DFT results

formula & symmetry & case & theory & result & lab value \\
\hline
GeSi2N4 & Cc & +1.6% uniaxial strain along [100] & PBE & cell length a 6.683 Å; lattice constant b 9.341 Å; lattice constant c 5.732 Å; crystal density 4.218 g/cm^3; mean nearest-neighbor separation 1.766 Å; shortest center-to-vertex distance in the Si coordination polyhedron 1.732 Å & - \\
Au₃Sn₂Bi₂ & No. 8 & P = 9 GPa & PBEsol & cell length a 12.92 Å; lattice constant b 4.297 Å; lattice constant c 6.031 Å; crystal density 13.36 g/cm^3; mean nearest-neighbor separation 2.787 Å; mean distance between the Au site and its first-shell neighbors 2.898 Å & - \\
NbMo₅ & No. 65 & - & PBEsol & cell length a 3.150 Å; lattice constant b 4.471 Å; lattice constant c 13.35 Å; crystal density 10.12 g/cm^3; mean nearest-neighbor separation 2.700 Å; shortest center-to-vertex distance in the Mo coordination polyhedron 2.691 Å & - \\
Ca3SSe2 & P-6m2 & - & PBE & cell length a 4.102 Å; lattice constant c 21.13 Å; crystal density 3.345 g/cm^3; mean nearest-neighbor separation 2.932 Å & - \\
WRe2SnTe8 & Pm & at 4 GPa & PBE+D3(BJ) & cell length a 6.301 Å; lattice constant b 3.349 Å; lattice constant c 13.42 Å; crystal density 9.994 g/cm^3; mean nearest-neighbor separation 2.740 Å; shortest center-to-vertex distance in the Sn coordination polyhedron 2.856 Å & - \\
Ti4Al2CN & P-3m1 & - & PBE & cell length a 3.036 Å; lattice constant c 13.68 Å; crystal density 4.131 g/cm^3; mean nearest-neighbor separation 2.286 Å; shortest center-to-vertex distance in the C coordination polyhedron 2.102 Å; largest C–ligand distance in the first coordination shell 2.102 Å & Ti2AlC0.5N0.5 (alloy, hexagonal, P63/mmc): density = 4.2 g/cm³ (polycrystal, experimental density) \\
ZrSnS4 & P-4m2 & at 2 GPa & PBEsol & cell length a 4.324 Å; lattice constant c 6.584 Å; crystal density 4.561 g/cm^3; mean nearest-neighbor separation 2.500 Å; shortest center-to-vertex distance in the Sn coordination polyhedron 2.531 Å; largest Sn–ligand distance in the first coordination shell 2.531 Å & - \\
Na4Tl2CSe & R-3m & - & PBE & cell length a 4.552 Å; lattice constant c 34.30 Å; crystal density 4.787 g/cm^3; mean nearest-neighbor separation 2.886 Å & - \\
ordered In₀.₅Al₀.₅N & No. 156 & -2% (0001) biaxial strain & PBE & cell length a 3.280 Å; lattice constant c 16.61 Å; crystal density 5.464 g/cm^3; mean nearest-neighbor separation 1.983 Å; shortest center-to-vertex distance in the Al coordination polyhedron 1.876 Å; largest Al–ligand distance in the first coordination shell 1.979 Å & - \\
SnSi₃C₂Ge₂ & No. 25 & ε_[010] = +0.75%, uniaxial & PBEsol & cell length a 3.187 Å; lattice constant b 3.810 Å; lattice constant c 10.75 Å; crystal density 4.736 g/cm^3; mean nearest-neighbor separation 2.073 Å; shortest center-to-vertex distance in the Ge coordination polyhedron 2.360 Å & - \\
α-GeTe & No. 160 & +2% (0001) biaxial strain & PBEsol & cell length a 4.239 Å; lattice constant c 10.24 Å; crystal density 6.261 g/cm^3; mean nearest-neighbor separation 2.861 Å; shortest center-to-vertex distance in the Te coordination polyhedron 2.861 Å; largest Te–ligand distance in the first coordination shell 3.117 Å & unstrained GeTe (R3m): a = 4.162, c = 10.672 Å (polycrystal, 295 K, XRD), density = 6.19 g/cm³ (298 K) \\
Sc₂PbS₄ & No. 62 & +2.4% (001) biaxial strain & PBEsol & cell length a 11.86 Å; lattice constant b 3.818 Å; lattice constant c 13.32 Å; crystal density 4.683 g/cm^3; mean nearest-neighbor separation 2.613 Å; shortest center-to-vertex distance in the S coordination polyhedron 2.515 Å & Sc2PbS4 (Pnma): a = 11.659, b = 3.753, c = 13.693 Å (diffraction, on the paper's own axes); unstrained Sc2PbS4 (orthorhombic): density = 4.711 g/cm³ (X-ray density) \\